Computed values

Mn6Ir2N [P4/mmm] by r2SCAN meta-GGA (remark: the magnetic order is undecided) -> magnetization M 0.00 Bohr magnetons per atom
Al2 Ho1 [Fd3̄m] by r2SCAN meta-GGA (remark: 4f moments left out) -> magnetization M 0.00 Bohr magnetons per atom; vs measured: saturation moment per atom = 3.05 μB (single crystal, 2 K, magnetization)